We ran DFT-PBE on ordered Cd0.5Zn0.5O (P-4m2, No. 115) (remark: doubtful) and found that its elastic tensor component C44 is 39.75 GPa, its polycrystalline Poisson's ratio ν (Hill average) is 0.387, its longitudinal sound speed in the polycrystalline material is 4.888 km/s, its aggregate shear-wave velocity VS is 2.098 km/s and its Debye characteristic temperature from elastic data is 289.9 K.
When HfSiN2O (Cc, No. 9) is calculated with MACE-MPA-0 (machine-learned potential), the Debye characteristic temperature from elastic data is 415.1 K.
We ran DFT (LDA) on a 2D form of TiSSe (P6_3mc, No. 186) (3-layer-thick film) (remark: doubtful: the k-mesh, or the interpolation on it, may be too coarse) and found that its DOS near EF (about ±0.2 eV) is 0.276 states/eV per atom.
When the (010) surface of ZrO2 (Pca21) (15.3 Å film) is calculated with HSE06@PBE, the computed band-gap energy is 5.08 eV. As measured, bulk ZrO2 (P21/c) has a band gap of 5.5 eV.